DFT results

When willemite-II Si3N4 [I-43d] is calculated with SevenNet-l3i5+D3(BJ) (machine-learned potential), the volume is 10 Å³ per atom. In experiments on Si3N4 (P63/m), the volume is 10.39 Å³/atom (150 K, diffraction).

When AgNbO3 [Fd-3m] is calculated with PET-MAD-S 1.6+D3(BJ) (machine-learned potential), the volume is 14 Å³ per atom. Experiment gives AgNbO3 (Pbcm) a volume of 12.15 Å³/atom (292 K, diffraction).

When SeSn₂Te [P4/mmm, #123] is calculated with r²SCAN, the volume is 30 Å³ per atom.

When As₄Ga₅P [I4̄, #82] ((001) plane strained biaxially by -0.75%) is calculated with PET-OMat-S (machine-learned potential), the volume is 23 Å³ per atom.

We ran MACE-MPA-0 (machine-learned potential) on O₈ScTa₂Y [P2, #3] (under uniaxial strain of -1% in the [010] direction) and found that its volume is 13 Å³ per atom.

When GaSbSe₂Te [R3m, #160] is calculated with PET-OMAD-S+D3(BJ) (machine-learned potential), the volume is 24 Å³ per atom.

We ran GGA-PBE on AgCuSnBi [P3m1] and found that its volume is 23 Å³ per atom.

When O₅TiW [Amm2, #38] ((010) plane strained biaxially by +1.5%) is calculated with MACE-MPA-0 (machine-learned potential), the volume is 14 Å³ per atom.

We ran vdW-DF-C09 on ReS₈V₂W [P6̄m2, #187] (remark: doubtful) and found that its volume is 17 Å³ per atom.

We ran r2SCAN+D4 on CsGaOSe [Pmm2] (at 4 GPa) and found that its volume is 23 Å³ per atom.

When ReMoO6 [P21/m] is calculated with PET-OMAD-S (machine-learned potential) (remark: doubtful), the volume is 13 Å³ per atom.

We ran GFN1-xTB (tight binding) on SnSi3Ge4 [Amm2] (at 4 GPa) and found that its volume is 23 Å³ per atom.